Computed values

GeSnS2Se2, sheet | DFT-HSE06 | calculated minimum vertical band gap: 1.327 eV
Al3GaAs4 in P-43m, -1.5% biaxial strain in the (111) plane | DFT-HSE06 | calculated minimum vertical band gap: 1.945 eV [expt.: unstrained Ga0.25Al0.75As (alloy, F-43m): smallest direct gap 2.42 eV (300 K, Schottky barrier photoresponse)]
CdZnS2 in P3m1, on the lattice of CdZnSe2 | HSE06@PBE | calculated minimum vertical band gap: 2.010 eV
monoclinic O4 Si1 Ti1 in P2_1, no. 4, on the lattice of GeSiO4 | SCAN | calculated minimum vertical band gap: 4.584 eV
α-quartz SiO2, +1.5% biaxial strain in the (0001) plane | HSE06@PBE | calculated minimum vertical band gap: 7.902 eV [expt.: unstrained SiO2 (P42/mnm): optical gap 8.75 eV (single crystal, 290 K, optical absorption threshold)]
trigonal Al1 B1 N2 in P3m1, no. 156, +4.5% biaxial strain in the (0001) plane | HSE06@PBE | calculated minimum vertical band gap: 5.642 eV
zinc-blende ZrC in F-43m, no. 216 | RPBE | calculated minimum vertical band gap: 0.586 eV
NbAsO5 in P4/nmm | DFT-r2SCAN | calculated minimum vertical band gap: 3.889 eV
orthorhombic ordered W0.5Mo0.5O3 in Cmm2, no. 35, +1% uniaxial strain along [100] | DFT-PBE | calculated minimum vertical band gap: 1.278 eV
rhombohedral N8 Si3 Zr3 in R3, no. 146 | DFT-HSE06 | calculated minimum vertical band gap: 3.701 eV
2H-CuGaO2 in P6_3/mmc, no. 194 | DFT-HSE06 | calculated minimum vertical band gap: 3.820 eV [expt.: CuGaO2 (Pna21): band gap 1.47 eV (powder, diffuse reflectance absorption edge)]
trigonal ordered WS0.5Se1.5 in P3m1, no. 156, +1.5% biaxial strain in the (0001) plane | PBE+D3(BJ) | calculated minimum vertical band gap: 1.129 eV
orthorhombic O8 Si1 Ti1 Zr2 in Cmm2, no. 35 | TASK | calculated minimum vertical band gap: 3.023 eV
monoclinic ordered WS1.25Se0.75 in Pm, no. 6, +3% biaxial strain in the (001) plane, other dimensions held | GW (G₀W₀@PBE) | calculated minimum vertical band gap: 1.613 eV
wurtzite GaP in P63mc | WC | calculated minimum vertical band gap: 1.252 eV [expt.: GaP (P63mc): band gap 2.19 eV (nanostructure, film, 10 K, photoluminescence excitation)]
rhombohedral As1 Bi1 Se2 Te1 in R3m, no. 160, on the lattice of BiSbSe2Te | DFT-HSE06 | calculated minimum vertical band gap: 0.838 eV
GeSi5N8 in Pm, +2% uniaxial strain along [010], other dimensions held | HSE06@PBE | calculated minimum vertical band gap: 5.405 eV
CaMg2Bi2 in P-3m1, +1.5% uniaxial strain along [0001] | HSE06@PBE | calculated minimum vertical band gap: 1.180 eV
tetragonal ordered Hf0.75Zr0.25O2 in P-4m2, no. 115, +1% biaxial strain in the (100) plane | HSE06@PBE | calculated minimum vertical band gap: 6.405 eV
MgGeO2 in Cmc21, +1.5% uniaxial strain along [010] | DFT (LDA) | calculated minimum vertical band gap: 2.367 eV
monoclinic Al1 As3 Ga5 P3 in Cm, no. 8, -1% uniaxial strain along [100] | HSE06@PBE | calculated minimum vertical band gap: 1.837 eV
monoclinic Ba1 K2 O4 Sn1 in C2/m, no. 12, +3.6% biaxial strain in the (100) plane, other dimensions held | HSE06@PBE | calculated minimum vertical band gap: 3.132 eV
orthorhombic Ge8 S2 Se3 Te3 in Pmm2, no. 25 | HSE06@PBE | calculated minimum vertical band gap: 0.705 eV
tetragonal Ca2 Nb1 O6 Sc1 in P4/mmm, no. 123, at 3 GPa | HSEsol | calculated minimum vertical band gap: 2.666 eV